[r2SCAN+rVV10] SrTbAuTe3 (Cmcm, #63): splitting of the top two valence bands = 0.04 eV
[r²SCAN] AlF3 (Cmmm, #65): average Al Bader charge = 2.65 e, average F Bader charge = -0.88 e
[r²SCAN] LiY2Ti2O5S2 (Immm, #71): σ_abs/V for a small spherical nanoparticle in water at λ = 400–700 nm = 1.2 μm²/μm³, σ_abs/V for a small spherical nanoparticle in water at λ = 700–1350 nm = 7.8 μm²/μm³
[r²SCAN] Ta3Au (P4/mmm, #123): E_f = 0.0 eV per atom
[r²SCAN] Ca2EuIrO6 (R-3, #148): number of electrons in occupied 5d states per Eu atom = 1.2, occupied Eu 5d band center relative to the Fermi level = -3.93 eV, number of electrons in occupied 4f states per Eu atom = 6.4, occupied Eu 4f band center relative to the Fermi level = -0.82 eV, number of electrons in occupied 5d states per Ir atom = 6.3, occupied Ir 5d band center relative to the Fermi level = -4.78 eV
[r²SCAN] Sc3Pd12Bi (P4/mmm): ρλ product along the least favorable axis = 29.6 ×10⁻¹⁶ Ω m²
[r2SCAN+rVV10] Rb2CuBr4 (P4/mmm, #123): E_f = -1.3 eV per atom
[HSE] CaZn2Sb2 (P-3m1): calculated energy band gap = 0.5 eV; vs experiment: band gap 0.26 eV (polycrystal, thermal gap from the Seebeck maximum)
[r²SCAN] NiRuIrPt (P4mm, #99): E_f = 0.0 eV per atom
[r²SCAN] SrInAlF6 (P312, #149): Sr-site V_zz = 10.4 ×10²¹ V/m², η of the EFG at Sr = 0.00, magnitude of the Sr quadrupole coupling constant = 76.9 MHz, max. NQR freq. (Sr) = 12.8 MHz, In-site V_zz = -0.67 ×10²¹ V/m², η of the EFG at In = 0.00
[r2SCAN+rVV10] TaC2H6TeCl5 (Cmc21, #36): theoretical density = 3.30 g/cm³
[r²SCAN] Ni2RhPd (Pmmm, #47): CIELAB lightness L* = 88, a* coordinate in CIELAB color space = 1, b* coordinate in CIELAB colour space = 3, C*_ab = 3
[HSE] CaCrIrO6 (P-31c, #163): calculated energy band gap = 1.3 eV
[r²SCAN] Y3Sc3CuTe2 (P-62m, #189): ħω_p (intraband, unscreened) = 2.21 eV, minimum Drude plasma frequency over polarization directions = 1.39 eV, lowest plasmon energy = 14.00 eV, absorptance averaged over the solar spectrum in the opaque limit = 52 %, daylight transmission at 10 nm thickness = 36 %, spectral extent of optical hyperbolicity = 0.00 eV
[r²SCAN] V5W7 (C2/m, #12): elastic constant C44 = 77.5 GPa, elastic constant C55 = 126 GPa, elastic constant C66 = 73.2 GPa, elastic constant C15 = -0.1 GPa, elastic constant C25 = 1.1 GPa, elastic constant C35 = 1.8 GPa
[r²SCAN] ZnGa3Sn (P21/m, #11): interband contribution to ε_2 at 0.5 eV = 156, interband contribution to ε_2 at 0.75 eV = 111, interband contribution to ε_2 at 1 eV = 92, interband contribution to ε_2 at 1.25 eV = 67, interband contribution to ε_2 at 1.5 eV = 54, interband contribution to ε_2 at 2 eV = 28